Calculated properties

formula; symmetry; case; functional; V/N [Å^3/atom]; observed
orthorhombic GeHfO8Si2; Cmm2, orthorhombic; at a pressure of 4.5 GPa; r2SCAN-L; 9.2; -
orthorhombic I2LiTl; Cmcm, orthorhombic; -; DFT (PBEsol); 35.1; -
4H-SnS2; P63mc; -; r2SCAN+D3(BJ); 23.0; -
monoclinic BaBrClH; Pm, monoclinic; at a pressure of 1 GPa; r2SCAN+SOC; 26.3; -
tetragonal MoNi6Zn; P4/mmm, tetragonal; -; DFT (PBEsol); 11.2; -
CaTaN2; R-3m; -; DFT (PBEsol); 11.8; -
triclinic Hg6S2SeTe3; P1, triclinic; -; DFT (r2SCAN); 31.1; -
inverse perovskite OPbSr3; -; -; DFT (PBEsol); 26.8; volume 27.32 Å³/atom (diffraction)
tetragonal CZGSe (Cu2ZnGeSe4); I-4, tetragonal; -; TPSSh; 21.9; Cu2ZnGeSe4 (I-42m): volume 21.73 Å³/atom (diffraction)
In2GaAs2Sb; P3m1; -0.8% uniaxial strain along [0001]; PET-MAD-S 1.6 (machine-learned potential); 28.5; -
tetragonal MoNiPt2; P4/mmm, tetragonal; -; DFT (r2SCAN); 14.3; -
tetragonal Ta2TiW; P4/mmm, tetragonal; -; SevenNet-l3i5 (machine-learned potential); 17.2; -